Simulation summary

Task: estimate the DFT-HSE06 result for ScBi [Pm-3m] (remark: doubtful: it includes the strain energy of another functional's geometry).
Answer: formation energy per atom -0.5 eV atom⁻¹

In experiments on C9H9ClO3 (P21) at ambient pressure, the volume is 10.29 Å³/atom (122 K, diffraction).
Q: What does rVV10 give for C9H9ClO3 [#4] (at a pressure of 2 GPa)?
A: The volume is 9 Å³/atom.

Q: What does DFT-HSE06 give for InGa2Al2P5 [I-4m2] (-4.5% biaxial strain in the (001) plane)?
A: The calculated min. direct gap is 2.196 eV.

Q: What does G0W0+BSE give for Cs2AgBiCl6 double perovskite [Fm-3m]?
A: The E_b (lowest direct exciton) is 0.649 eV and the n at 589 nm including e–h interaction is 2.108.

Experiment gives C3H5N3O8 (Cmc21) a volume of 10.48 Å³/atom (293 K, diffraction).
Task: estimate the MACE-MPA-0+D3(BJ) (machine-learned potential) result for C3H5N3O8 [Cmc21].
Answer: volume 11 Å³/atom

Q: What does MS0 give for Br2GeLa2 [#164]?
A: The electron effective mass is 0.33 m0.

Q: What does PET-MAD-S 1.6 (machine-learned potential) give for GaInTi10Zn8 [#139]?
A: The formation energy per atom is -0.3 eV atom⁻¹.

Q: What does N12 give for TiNiCo6 [I4/mmm]?
A: The net magnetic moment μ is 0.9 μB per atom.

Q: What does DFT-HSE06 give for Co7Cr3 [#12] (with the lattice vectors of Cr3Ir7)?
A: The near-Fermi-level density of states (DOS, window half-width ≈ 0.2 eV) is 0.187 states/eV per atom, the spin polarization near E_F is 76.82 % and the maximum local spin moment is 3.497 Bohr magnetons.

Task: estimate the DFT-PBEsol result for In6P3AsSb2 [P3m1] (-1% uniaxial strain along [0001]).
Answer: E_strained − E_unstrained 0.809 meV atom⁻¹ and uniaxial normal stress (compression negative) -0.887 GPa

Task: estimate the MACE-MPA-0 (machine-learned potential) result for BaCu2Se4 [#88].
Answer: G_VRH 9.94 GPa, Hill-averaged Young's modulus 27.47 GPa, elastic stiffness c11 48.68 GPa, elastic stiffness c12 25.51 GPa, elastic stiffness c13 32.01 GPa and elastic stiffness c33 90.63 GPa

Q: What does PET-OMat-S (machine-learned potential) give for GeIr8 [#139] ((110)-plane biaxial strain: +1%)?
A: The volume is 15 Å³/atom.

Q: What does DFT-HSE06 give for MgPb3S3Se [#47] (remark: doubtful: it includes the strain energy of another functional's geometry)?
A: The formation energy per atom is -0.7 eV atom⁻¹.

Q: What does DFT-r2SCAN give for SiGeO4 [I-4]?
A: The G_VRH is 25.79 GPa, the Hill-averaged Young's modulus is 59.20 GPa, the elastic stiffness c11 is 70.73 GPa, the elastic stiffness c12 is -17.79 GPa and the elastic stiffness c13 is 22.42 GPa.

Q: What does DFT-r2SCAN give for HfN4VZr2 [#8]?
A: The near-Fermi-level density of states (DOS, window half-width ≈ 0.4 eV) is 0.270 states/eV per atom and the maximum local spin moment is 1.865 Bohr magnetons.

Task: estimate the WC result for Bi2CoFeO8 [#65].
Answer: near-Fermi-level density of states (DOS, window half-width ≈ 0.4 eV) 0.449 states/eV per atom and spin polarization near E_F -51.60 %

Task: estimate the DFT-r2SCAN result for Nb3Ta2Mo2 [R-3m] (on the lattice of Nb3Ru2Mo2).
Answer: B_0 279 GPa

Q: What does DFT-PBEsol give for In4P4SeZn [#160] (with the lattice vectors of ZnIn4P4S)?
A: The hole effective mass m_h* harmonically averaged over directions is 0.162 m0.

Q: What does DFT-HSE06 give for AgPtRu6 [#10]?
A: The volume is 14 Å³/atom.

Q: What does optB88-vdW give for InV3 [#63] (with the lattice vectors of V3Al)?
A: The near-Fermi-level density of states (DOS, window half-width ≈ 0.2 eV) is 0.799 states/eV per atom.

Q: What does DFT-HSE06 give for N5Sc4Zr [#87] ((100)-plane biaxial strain: -1%)?
A: The calculated energy band gap is 0.0 eV.

Q: What does revTPSS give for kaliochalcite (Cu2H3KO10S2)?
A: The net magnetic moment μ is 0.1 μB per atom.

Task: estimate the PET-MAD-S 1.6 (machine-learned potential) result for C3Nb2Ta2 [#12].
Answer: formation energy per atom -0.7 eV atom⁻¹

Q: What does DFT-PBEsol give for AlCo3Sc2 [#194]?
A: The volume is 14 Å³/atom.